Computed values

crystal & symmetry & system & method & remark & result & lab value \\
\hline
CsRb5Au2Br4 & C2/m & -1.5% biaxial strain in the (001) plane & r2SCAN+D4 & without LO-TO splitting & ω_max(Γ) 95 1/cm & - \\
ordered Sn0.6Si0.4 & Imm2 & -1% uniaxial strain along [010] & SevenNet-l3i5 (machine-learned potential) & - & strain energy 0.525 meV per atom; tension-positive uniaxial stress -0.579 GPa & - \\
PtAlPb & F-43m & - & OFR2 & - & DOS within ~0.2 eV of EF 0.323 states/eV per atom; average Fermi velocity 9.853 10⁵ m/s & - \\
AgBO2 & I-42d & - & RPA@r2SCAN & - & E − E(C2/m) 52.92 meV per atom & - \\
Sc6Al2CN & Fm-3m & -1.2% uniaxial strain along [111] & PET-OMAD-S (machine-learned potential) & - & volume 17 Å3/atom & - \\
MgZn3O2S2 & C2 & - & HSE06 hybrid DFT & - & calculated band gap 2.8 eV & - \\
InSiO3 & P-31m & - & AFQMC & - & cohesion energy 5.289 eV/atom & - \\
ZnAlSiN3 & P21 & - & GGA-PBEsol & - & volume 10 Å3/atom & - \\
LiNbO3-type LiTaO3 & - & at 15 GPa & GGA-PBEsol & - & calculated band gap 4.1 eV & LiTaO3 (R3c) at ambient pressure: band gap 4.71 eV (UV absorption edge) \\
VSb2 & I4/mcm & -3% biaxial strain in the (110) plane & r2SCAN meta-GGA & - & DOS within ~0.2 eV of EF 0.663 states/eV per atom; strain energy 28.44 meV per atom; avg. in-plane stress (+ = tension) -8.114 GPa & - \\
AlNbO4 & P2/c & - & B3PW91 & - & calculated band gap 5.0 eV & - \\
Rb2KTcO4 & I-4 & - & DFT-LDA & - & calculated band gap 0.7 eV & - \\
Pt3SSe2Te3 & P3m1 & - & HSE06 hybrid DFT & doubtful: it includes the strain energy of another functional's geometry & E_form -0.4 eV/atom & - \\
InGaAlP3 & P3m1 & - & vdW-DF-cx & - & E_form -0.4 eV/atom & - \\
Al5N2P2As & R3m & -1% uniaxial strain along [1-100] & HLE17 & - & DOS within ~0.2 eV of EF 0.024 states/eV per atom & - \\
LiYS2 & I41/amd & - & r2SCAN meta-GGA & - & average electronic part of the relative permittivity 5.440; directionally averaged long-wavelength refractive index 2.332; optical birefringence (extraordinary minus ordinary) -0.046 & - \\
Al7P2As5 & R3m & - & r2SCAN meta-GGA & without LO-TO splitting & ω_max(Γ) 459 1/cm & - \\
Ba2CoAgC & P4/mmm & at 6 GPa & BLYP & - & DOS within ~0.2 eV of EF 0.581 states/eV per atom & - \\
AuGeSb & P213 & - & r2SCAN meta-GGA & without LO-TO splitting & ω_max(Γ) 200 1/cm & - \\
KRb2BP2 & I4/mmm & - & GGA-PBEsol & doubtful & mh* (harmonic average over directions) 1.166 m₀ & - \\
ZB InP & - & +1.2% shear strain between [110] and [001] & PBE0-1/3 & - & calculated band gap 2.5 eV & unstrained InP (cubic (-43m), F-43m): band gap 1.35 eV \\
ZnNiO2 & Pmmm & - & r2SCAN meta-GGA & - & aggregate shear-wave velocity VS 3.593 km s⁻¹; Debye temperature ΘD from the average sound velocity 567.6 K & - \\
Li2CuP & F-43m & - & PET-OMat-S (machine-learned potential) & - & shear modulus (VRH average) 43.91 GPa; polycrystalline Young's modulus (Hill) 110.2 GPa; stiffness matrix element C11 103.2 GPa; stiffness matrix element C12 60.60 GPa; stiffness matrix element C44 70.94 GPa; Poisson's ratio νH in the Hill approximation 0.255 & - \\
CdGeO3 & R-3c & - & BEEF-vdW & - & volume 11 Å3/atom & CdGeO3 (C2/c): volume 13.41 Å³/atom (diffraction) \\
K2SnBrI3 & Immm & - & GGA-PBEsol & doubtful & average electronic part of the relative permittivity 6.198; directionally averaged long-wavelength refractive index 2.490 & - \\
V2MoZn & P4/nmm & - & MACE-MPA-0 (machine-learned potential) & without LO-TO splitting & ω_max(Γ) 264 1/cm & - \\
NbVW & P-3m1 & - & TM & - & DOS within ~0.4 eV of EF 1.112 states/eV per atom; alloy formation enthalpy from the P-3m1 parent compounds V2W and Nb2W 27.49 meV per atom & - \\
SrCaNBr & P63mc & - & evGW0@r2SCAN & - & calculated minimum direct band gap 3.647 eV & - \\
TiAg2 & P4/nmm & - & EAM (force field) & - & bulk modulus K 98 GPa & - \\
MgCdH2O2F2 & Pm & - & r2SCAN+D3(BJ)-ATM & - & E_form -2.2 eV/atom & - \\
CoMgSb & F-43m & - & HSE06 hybrid DFT & without LO-TO splitting & ω_max(Γ) 266 1/cm & - \\
PdSnBi2 & Cmmm & - & GGA-PBEsol & - & Debye temperature ΘD from the average sound velocity 115.8 K & - \\